DFT results

r2SCAN predicts that Li5Sn (P6/mmm) has a volume per atom of 18.2 A^3/atom.
rev-vdW-DF2 predicts that Al2SiSe (I-42d) has a volume per atom of 23.7 A^3/atom.
r2SCAN+rVV10 gives YAlSe3 (R3m) a volume per atom of 26.4 A^3/atom.
HSE06 predicts that Ba3P2S8 (P-3m1) has a volume per atom of 26.0 A^3/atom.
r2SCANh gives CuHg2AlSe4 (I-4) a volume per atom of 25.1 A^3/atom.
HSE06 gives sulvanite copper niobium selenide a volume per atom of 23.6 A^3/atom.
r2SCAN gives Ca2Pd3Sb4 (I4/mmm) a volume per atom of 23.5 A^3/atom.
r2SCAN gives CuNi2O4 (Fd-3m) a volume per atom of 9.5 A^3/atom.
HSE06 predicts that Gd2ZrO5 (P21/c) has a volume per atom of 13.8 A^3/atom.
r2SCAN predicts that Ti4Rh3 (R-3) has a volume per atom of 14.8 A^3/atom.
r2SCAN predicts that NaSbTeO6 (P-31c) has a volume per atom of 13.4 A^3/atom.
r2SCAN predicts that Zn2Sn2Sb3P (C2) has a volume per atom of 29.0 A^3/atom.
r2SCAN predicts that Hf4AlC2 (Cmcm) has a volume per atom of 15.9 A^3/atom.
Experimentally, LaS (Fm-3m) has a volume of 24.24 Å³/atom (diffraction). r2SCAN gives rock-salt lanthanum monosulfide a volume per atom of 25.5 A^3/atom.
r2SCAN predicts that TiMn (Pm-3m) (non-spin-polarized) has a volume per atom of 13.0 A^3/atom.
r2SCAN predicts that Pd3Sn4 (C2/m) has a volume per atom of 20.6 A^3/atom.
Experimentally, HfSiSe (P4/nmm) has a volume of 18.27 Å³/atom (diffraction). r2SCAN gives HfSiSe (P4/nmm) a volume per atom of 19.3 A^3/atom.
r2SCAN predicts that Lu2InC (P63/mmc) has a volume per atom of 20.9 A^3/atom.
In experiments on CaCuIn2 (Cmcm), the volume is 22.09 Å³/atom (diffraction). PBEsol gives CaCuIn2 (Cmcm) a volume per atom of 21.5 A^3/atom.
r2SCAN+rVV10 predicts that Ba4GaI3 (C2/m) has a volume per atom of 43.2 A^3/atom.
r2SCAN predicts that Ti4SnC3 (P63/mmc) has a volume per atom of 12.5 A^3/atom.
r2SCAN gives LiAg2Cd (Pmmn) a volume per atom of 17.3 A^3/atom.
As measured, Bi2W2O9 (Pbcn) has a volume of 13.41 Å³/atom (298 K, diffraction). r2SCAN predicts that Bi2W2O9 (Pbcn) has a volume per atom of 13.6 A^3/atom.
r2SCAN gives Rh3Cu (R-3m) a volume per atom of 13.3 A^3/atom.